Experiment gives NaNbO3 (Pbcm) a smallest direct gap of 4.45 eV (295 K, spectroscopic ellipsometry). Calculations on NaNbO3 (R3m) with r²SCAN yield a calculated direct band gap of 3.87 eV.

With r2SCAN+rVV10, we obtain for RbOCN (Cm) a heat of formation of -1.09 eV per atom.

Calculations on YSn4O(PO4)3 (P63) (gap: G0W0) with the Bethe-Salpeter equation (on r2SCAN's bands, from G0W0's gap) yield a calculated excitation energy of the lowest bright exciton (using the G0W0 quasiparticle gap) of 4.72 eV.

Calculations on BiScKr2F6 (Fm-3m) (gap: HSE06, wavelength: 193, thickness: 500) with an independent-particle absorption spectrum (r2SCAN, shifted to HSE06's gap) yield an Abbe number of 50.4.

With r2SCAN+rVV10, we obtain for CsSnS3 (P-1) a heat of formation of -0.88 eV per atom.

Calculations on TaO(AsO4) (P212121) with r²SCAN (remark: without LO-TO splitting) yield a highest phonon wavenumber at q = 0 (without LO–TO splitting) of 1064 cm-1.

Calculations on Ac2Zr3O9 (P-3c1) with r²SCAN yield a heat of formation of -3.70 eV per atom.

Calculations on AlCrTe2 (I-42d) with r2SCAN+rVV10 yield a cell volume per atom of 29.8 Å3/atom.

With r2SCAN, for the best-conducting or the mean polarisation, we obtain for SrZnN (P4/nmm) an energy of the first plasmon for the polarisation of highest conductivity or averaged over polarisations of 1.45 eV.

Calculations on Y5Pt3 (P63/mcm) with r²SCAN yield a cell volume per atom of 23.9 Å3/atom.

Calculations on LiPdAlSi (F-43m) with r²SCAN yield an average C_abs/V of a small sphere in water (λ = 700–1350 nm) of 6.2 μm² per μm³ and an average C_abs/V of a small sphere in water (λ = 400–700 nm) of 8.9 μm² per μm³.

Calculations on KFeSe2 (I-4m2) with HSE06 yield a calculated bandgap of 1.47 eV.

Calculations on MgZr2C (P63/mmc) with r²SCAN yield a ρ_calc of 4.75 g/cm3, a crystal binding energy relative to isolated atoms of 5.71 eV per atom and an electronic DOS g(EF) of 0.718 per eV per atom.

With r²SCAN, we obtain for K3AgCl4 (Pmm2) a heat of formation of -1.81 eV per atom.

Calculations on NaCo2AuO4 (P-3m1) (temperature: 300) with Boltzmann equation in PET-MAD, on a structure that the potential relaxed and DFT didn't yield a relative weight of the Wigner coherence term in κ_lat at 300 K (BTE with an ML interatomic potential) of 0.0 %, a relative contribution of four-phonon processes to the scattering of heat-carrying modes at 300 K, from the Boltzmann transport equation with a machine-learned potential of 5 % and a thermal-conductivity-weighted median phonon mean free path at 300 K from the BTE with a machine-learning interatomic potential of 56.5 nm.

With r²SCAN, we obtain for KRhAs (P4/nmm) a r2SCAN electron-phonon resistivity at 300 K in the lowest-resistivity direction of 27.72 micro-ohm cm, a r2SCAN electrical resistivity anisotropy ratio (max/min) of 13.53, a phonon contribution to the resistivity at 77 K (Ziman formula, r2SCAN meta-GGA) of 6.88 micro-ohm cm, a r2SCAN phonon-limited TCR at 300 K of 0.357 % per K, a r2SCAN Drude scattering time τ at 300 K of 14.5 fs and an intraband plasma energy at the r2SCAN level of 2.90 eV.